PBEsol+SOC gives LuCo in R-3m a net moment of 0.31 μB per atom. DFT-HSE06 gives Pd9AuSn2 in No. 123 (remark: without LO-TO splitting) a top optical phonon of 202 cm⁻¹. rVV10 gives MoVS2Se2 in No. 187 a bulk modulus of 50 GPa. WC gives cadmium diarsenide (CdAs2) in No. 98 (biaxial ε∥ = +1%, (110) plane) an energy relative to the unstrained cell of 1.653 meV/atom and a mean in-plane stress, positive in tension of 1.007 GPa. AM05 gives ordered Cs0.5Rb0.5Br0.5I0.5 in No. 123 a mean electronic relative permittivity of 2.687, a long-wavelength refractive index (mean over directions) of 1.639 and a birefringence (extraordinary less ordinary index) of -0.008. PET-OMAD-S (machine-learned potential) predicts that TiCu5 in F-43m has a bulk modulus of 151 GPa. DFT-HSE06 gives Si2CN4 in Aea2 (+1% uniaxial strain along [010]) a volume of 13.2 Å³ per atom. SG4 gives TaVB4 in No. 51 an energy of formation of -0.76 eV per atom. MGGAC predicts that europium oxybromide (EuOBr) in No. 129 (+0.8% [001] uniaxial strain) has a net moment of 2.00 μB per atom. PBEsol+DMFT gives VSiP in No. 129 (in the unit cell of TaSiP) a largest lasting moment of a d shell in the paramagnet of 0.136 μB, a largest instantaneous moment of a d shell of 1.839 μB and a mass enhancement of the quasiparticles of 1.206. MACE-MPA-0 (machine-learned potential) predicts that Ag3SbO4 in No. 218 has an energy of formation of -0.69 eV per atom. DFT-HSE06 gives AgSbO in Pnma (remark: doubtful: it includes the strain energy of another functional's geometry) an energy of formation of -0.28 eV per atom. r2SCAN+rVV10 gives Mg6OsS6O2 in No. 139 a net moment of 0.13 μB per atom. DFT-r2SCAN predicts that V5WRu4 in No. 123 has a volume of 13.6 Å³ per atom. Measurements on La2CuO4 (Cmce) find a volume of 13.63 Å³/atom (diffraction). DFT-PBEsol predicts that orthorhombic lanthanum cuprate has a volume of 13.3 Å³ per atom. Experiment gives Ti3Cu4 (I4/mmm) an ordered moment of 0.17 μB (single crystal, for Ti, 5 K, single-crystal neutron diffraction). LAK predicts that Ti3Cu4 in No. 139 has a density of states within about 0.2 eV of the Fermi level of 0.342 states/eV per atom, a spin polarisation near the Fermi level of -7.36 % and a largest spin moment on one atom of 0.387 μB.